Simulation summary

[PBEsol+D3(BJ)] CuInC₂O₆ (R-3): theoretical bandgap energy = 0.28 eV
[HSE06@PBE] MgCd2ZnO4 (Cm), at 20 GPa: theoretical bandgap energy = 2.20 eV
[HSE06@PBE] LiBaGaF₆ (P-31c), uniaxially strained by +1% along [0001], zero transverse strain: theoretical bandgap energy = 8.31 eV
[r²SCAN+rVV10] SnGeSb2Te5 (R3m), -3.6% biaxial strain in the (0001) plane, other dimensions held: theoretical bandgap energy = 0.00 eV
[GW (G0W0 from PBE)] Sc₂Ge₂Se₅ (P-3m1) (remark: doubtful: differences from other cells or methods may come from unequal k-meshes, smearings or other settings): theoretical bandgap energy = 1.08 eV
[PBEsol] CdF₂, sheet: theoretical bandgap energy = 3.82 eV
[PBE] half-Heusler DyPtBi: theoretical bandgap energy = 0.00 eV
[r²SCAN+rVV10] Zr2InC MAX phase (P63/mmc), +3% biaxial strain in the (0001) plane, other dimensions held: theoretical bandgap energy = 0.00 eV
[HSE06@PBE] Ca₂PbF₆ (P-3m1): theoretical bandgap energy = 6.10 eV
[optB88-vdW] MoReSe4 (P-6m2), at 3 GPa: theoretical bandgap energy = 0.00 eV
[PBE] MoVN2 (P-6m2), on the lattice of MoNbN2: theoretical bandgap energy = 0.00 eV
[PBEsol] CdHgBe2S4 (P3m1), +0.75% uniaxial strain along [0001]: theoretical bandgap energy = 0.80 eV
[PBE0@PBE] MgSnO2 (P4mm), on the lattice of CdSnO2: theoretical bandgap energy = 3.02 eV
[GW (G0W0 from PBE)] YScAlN₃ (P3m1): theoretical bandgap energy = 1.01 eV
[GW (G0W0 from PBE)] ordered GaP₀.₅As₀.₅ (P3m1), -3% biaxial (10-10) strain at constant perpendicular cell length: theoretical bandgap energy = 1.44 eV [measured: unstrained GaP0.5As0.5 (alloy, F-43m): band gap 2.0 eV (300 K)]
[PBE] HfPtSe₄ (P2/m), (100) in-plane biaxial strain of -1%: theoretical bandgap energy = 0.00 eV